DFT results

compound & space group & system & method & remark & result & lab value \\
\hline
In2SbAs & P-4m2 & (112) surface & r2SCAN+rVV10 & - & specific surface energy 0.6 J/m^2 & - \\
ordered ZnSnSb$_{1.5}$As$_{0.5}$ & C2 & - & Boltzmann equation in r2SCAN+rVV10 & - & fraction of the phonon thermal conductivity carried by interband tunneling at 300 K (r2SCAN BTE) 0.81 %; κ$_{L}$,max/κ$_{L}$,min at 300 K (r2SCAN, BTE) 1.02; lattice contribution to the thermal conductivity along the least conducting axis at 300 K, calculated by solving the BTE with the r²SCAN functional 10.87 W/mK; ⟨Γ/ω⟩ (phonon BTE, r2SCAN, 300 K) 1.11 %; average lattice thermal conductivity at 300 K (r2SCAN+rVV10) 11.0 W/mK & - \\
barium lutetium oxide (Ba$_{3}$Lu$_{4}$O$_{9}$) & R3 & - & r2SCAN, from the elastic constants & - & longitudinal sound velocity v$_{l}$ (polycrystalline average) 4.94 km s⁻¹; shear-wave speed in the polycrystal 2.68 km s⁻¹; Debye characteristic temperature from elastic data 350 K & - \\
thallium protactinium oxide (TlPaO$_{3}$) & Pm$\bar{3}$m & (210) surface & DFT (r2SCAN) & - & specific surface energy 0.9 J/m^2 & - \\
barium tin sulfide (BaSnS$_{2}$) & P2$_{1}$/c & - & r2SCAN+rVV10 & - & lattice contribution to the thermal conductivity at 300 K, maximized over direction (Boltzmann equation, r2SCAN functional) 1.86 W/mK & - \\
strontium rhodium boride (Sr$_{5}$Rh$_{14}$B$_{10}$) & Fmmm & (012) surface & DFT (r2SCAN) & - & specific surface energy 1.7 J/m^2 & - \\
lithium tin sulfide (Li$_{2}$SnS$_{3}$) & Cc & (110) surface & r2SCAN+rVV10 & - & specific surface energy 0.5 J/m^2 & - \\
LuWO4 & P-1 & no spin & r2SCAN+U & - & density 9.46 g cm⁻³ & - \\
CdCN$_{2}$ & R$\bar{3}$m & gap: own, wavelength: 589, thickness: 500 & r2SCAN+rVV10 with independent particles and r2SCAN+rVV10's gap, at long wavelengths & - & independent-particle refractive index in the long-wavelength limit 2.12; IPA birefringence Δn(0) in the static limit 0.757 & - \\
lutetium platinum aluminum germanide (Lu$_{3}$PtAl$_{3}$Ge$_{2}$) & P$\bar{6}$2m & - & r2SCAN+rVV10 & - & net spin moment 0.0 μ_B/atom & - \\
zirconium cobalt nitride (Zr$_{6}$Co$_{2}$N) & C2/m & (100) surface & DFT (r2SCAN) & - & specific surface energy 1.8 J/m^2 & - \\
trigonal MoTl$_{2}$O$_{4}$ & - & - & DFT (r2SCAN) & - & optical dielectric constant calculated with r2SCAN 4.40 & - \\
P & P-3m1 & - & hybrid DFT (HSE06) & - & calculated energy band gap 0.8 eV & P (orthorhombic layered black phosphorus, Cmce): band gap 0.3 eV (electrical measurements) \\
Ba-Pd-Zn compound BaPd$_{2}$Zn$_{2}$ & I4/mmm & - & DFT (r2SCAN) & - & density 7.54 g cm⁻³; formation energy with respect to competing phases 58 meV/atom; E$_{coh}$ per atom 3.16 eV/atom; D(E$_{F}$) 0.34 per eV per atom & - \\
MnCu$_{2}$SiS$_{4}$ & I$\bar{4}$ & - & DFT (r2SCAN) & - & net spin moment 0.0 μ_B/atom & - \\
InAlSb2 & P-4m2 & - & DFT (r2SCAN) & - & lattice contribution to the thermal conductivity at 300 K, maximized over direction (Boltzmann equation, r2SCAN functional) 18.46 W/mK & - \\
B1 MgS & - & - & r2SCAN+rVV10 & - & net spin moment 0.0 μ_B/atom & - \\
Sc$_{4}$BSe$_{3}$ & Cmmm & - & DFT (r2SCAN) & - & net spin moment 0.0 μ_B/atom & - \\
tin telluride (Sn$_{3}$Te$_{4}$) & R$\bar{3}$m & - & r2SCAN+rVV10, from the Fermi surface & - & mean plasma frequency 3.27 eV & - \\
bismuth iridium oxide (Bi$_{4}$Ir$_{6}$O$_{19}$) & I23 & - & r2SCAN, from the optical spectrum & - & free-carrier plasma frequency ω$_{p}$ 0.99 eV & - \\
karrooite (Ti$_{2}$MgO$_{5}$) & - & - & r2SCAN+rVV10 & - & ΔH$_{f}$ -3.3 eV/atom & formation enthalpy -2509 kJ/mol (298 K, NIST-JANAF thermochemical tables) \\
scandium copper oxide (Sc$_{3}$CuO) & Cmcm & - & DFT (r2SCAN) & - & G 55 GPa; Young's modulus of elasticity 140 GPa & - \\
indium selenide (In$_{3}$Se$_{2}$) & R$\bar{3}$m & - & phonons alone in r2SCAN, at 300 K & - & r2SCAN electron mean free path at 300 K, including any spin-orbit correction 7.3 nm; intrinsic (phonon-limited) resistivity ρ$_{e}$-ph at T = 300 K (r²SCAN plus SOC correction, if any) 42.52 μΩ cm & - \\
4Hc-TaSe$_{2}$ & - & - & vdW-DF3-opt2 & - & ΔH$_{f}$ -0.8 eV/atom & - \\
barium gold silicide (Ba$_{2}$Au$_{3}$Si) & Fmmm & - & the bands' velocities (r2SCAN, with PBEsol's spin-orbit correction) & - & r2SCAN plasma energy including any spin-orbit correction 2.43 eV & - \\
CdCu$_{2}$GeSe$_{3}$S & Cm & - & perturbation theory (r2SCAN) & - & high-frequency dielectric constant ε$_{∞}$ used in the AMSET calculation 10.8 & - \\
GeAsSe & Pnna & wavelength: 355, thickness: 2000, diameter: 50, bias: 3, gap: HSE06, bands: semilocal & AMSET (on r2SCAN's bands) & - & electron mobility in the photodiode 73.8 cm2/V·s; μ$_{p}$ in the photodiode 9.5 cm2/V·s & - \\
magnesium scandium oxide (MgSc$_{2}$O$_{4}$) & Cmce & (100) surface & DFT (r2SCAN) & - & ionization energy 6.7 eV & - \\
ThZn3 & P63/mmc & - & DFT (r2SCAN) & - & B$_{0}$ 90 GPa & - \\
PbDy2S4 & Pnma & - & hybrid DFT (HSE06) & 4f moments left out & net spin moment 0.0 μ_B/atom & - \\
silver zinc gallium sulfide (AgZn$_{2}$GaS$_{4}$) & I$\bar{4}$2m & - & DD-r2SCANH with spin-orbit coupling & - & excess of the smallest direct bandgap over the fundamental bandgap at the DD-r2SCANH level 0.00 eV & - \\
Mg2Sn2As3P & C2 & - & r2SCAN+rVV10 & - & ΔH$_{f}$ -0.4 eV/atom & - \\